Calculated properties

Crystal; Symmetry; Functional; Remark; ΔEf [eV atom⁻¹]; measured
PtZn2Ga; No. 123; vdW-DF3-opt1; -; -0.3; -
In3PAsSb; No. 156; PET-MAD-S 1.6 (machine-learned potential); -; -0.3; -
V3B4; No. 71; r2SCAN meta-GGA; -; -0.9; formation enthalpy -486.6 kJ/mol (298 K)
SrHOI; No. 186; SCAN+rVV10; -; -2.1; -
Sr3Ga2SnGe; No. 44; SevenNet-l3i5 (machine-learned potential); -; -0.6; -
NaCaAs; No. 216; DFT (PBEsol); -; -0.8; -
NbOCl2Br; No. 12; r2SCAN+D3(BJ); -; -1.9; -
ZrIn2; Fddd; HSE06 hybrid DFT; -; -0.1; ZrIn2 (I41/amd): formation enthalpy -114.6 kJ/mol (298 K, drop solution calorimetry in liquid aluminium)
PtCuIn4; No. 97; HSE06 hybrid DFT; doubtful: it includes the strain energy of another functional's geometry; -0.3; -
Cu2SnO2; No. 15; DFT (PBEsol); -; -0.8; -
ordered Mg0.5Hg0.5S; No. 115; DFT-LDA; -; -0.9; -
Ta2Hf5; I4/mmm; PET-MAD-S 1.6 (machine-learned potential); -; 0.1; -